Calculated properties

Ag6MnO4 [P42/nmc] by PBE+U -> atomic volume 16 Å^3/atom
magnesium zinc oxide Mg2ZnO3 [C2/m] by SevenNet-0 (machine-learned potential) -> atomic volume 10 Å^3/atom
ordered GaP0.6As0.4 [R3m] by DFT-PBE -> atomic volume 22 Å^3/atom
PbGe3O8 [Immm] by SevenNet-0 (machine-learned potential) -> atomic volume 11 Å^3/atom
GeSb2SeTe3 [Imm2] by PET-OMat-S (machine-learned potential) -> atomic volume 33 Å^3/atom
alpha-GeSe [Pnma] by rev-vdW-DF2 -> atomic volume 24 Å^3/atom [observed: volume = 22.57 Å³/atom (diffraction)]
Ti3Co3GeSi2 [P-6] by SevenNet-l3i5 (machine-learned potential) -> atomic volume 13 Å^3/atom
hafnium tantalum silicide HfTaSi [Ima2] by MACE-MPA-0 (machine-learned potential) -> atomic volume 17 Å^3/atom